DFT results

LDA gives V (Im-3m) (+1.5% uniaxial strain along [111], other dimensions held) a calculated bandgap energy of 0.0 eV. As measured, unstrained V (Im-3m) has a band gap of 0 eV (a metal, no gap).